DFT results

crystal  space group  system  method  remark  result  expt.
elpasolite (dipotassium sodium hexafluoroaluminate)  -  under biaxial strain of +2% in the (111) plane, other dimensions fixed  PBE+D3(BJ)  doubtful  hole effective mass mh* harmonically averaged over directions 3.966 m_e  -
orthorhombic LaCrZnAl₃  Pmma  -  GGA-PBE  -  average volume per atom 19.2 Å^3/atom  -
tetragonal InAlN₂  P4̄m2  at the lattice parameters of GaAlN₂  GGA-PBEsol  -  elastic-constant Debye temperature TD 463.4 K  -
TiNbCu3  I4mm  +2.25% shear strain between [110] and [001]  DFT-LDA  -  magnetic moment 0.00 μB per atom  -
tetragonal TiNb₄Ru₅  P4/mmm  +5.4% [001]/[100] shear strain  rSCAN  -  DOS within ~0.2 eV of EF 0.920 states/eV per atom  -
rhombohedral Ga₅P₃As₂  R3m  (0001) biaxial strain, ε = +2.4%  PW91  -  calculated band gap Eg 0.61 eV  unstrained GaAs0.4P0.6 (alloy, F-43m): band gap = 2.1 eV (300 K)
SnGe  F-43m  -  revPBE  doubtful  DOS within ~0.2 eV of EF 0.049 states/eV per atom  -
orthorhombic TaNbAsP  Imm2  under biaxial strain of -3.6% in the (010) plane, other dimensions fixed  r²SCAN  -  nearest-neighbor distance averaged over all atoms 2.495 angstrom; shortest Ta–neighbor distance in the first coordination shell 2.462 angstrom; maximum distance from Ta to its first-shell neighbors 2.546 angstrom  -
Mo2Ru5Co  Amm2  -  LAK  -  DOS within ~0.2 eV of EF 0.777 states/eV per atom  -
tetragonal HfZrSi₂O₈  I4̄m2  under biaxial strain of +1% in the (110) plane, other dimensions fixed  GGA-PBE  -  hole effective mass mh* harmonically averaged over directions 2.463 m_e; mean in-plane stress σ∥ (positive = tensile) 4.859 GPa  -
tetragonal ScSi₂NbO₈  I4̄m2  (001) biaxial strain, ε = +1.2%  r²SCAN  -  calculated band gap Eg 3.20 eV  -
trigonal HfSnSe₄  P3̄m1  (0001) biaxial strain, ε = +0.8%  PBE+D3(BJ)  -  strain energy per atom 1.253 meV/atom; mean in-plane stress σ∥ (positive = tensile) 1.025 GPa  -
Ge4SSe2Te  Pm  -1% uniaxial strain along [010]  PBE0@PBE  -  calculated Eg^dir 1.829 eV  -
orthorhombic LiAgF₂  Pmn2₁  -  r²SCAN  -  average volume per atom 12.7 Å^3/atom  -
Mo₂S₃Te  -  nanosheet, biaxially strained in plane by -3%  HSE06@PBE  -  E_vac − E_VBM 5.21 eV  -
tetragonal Fe₅Co₄Pd  P4/m  -2.4% [110] uniaxial strain  GGA-PBEsol  -  magnetic moment 2.06 μB per atom  -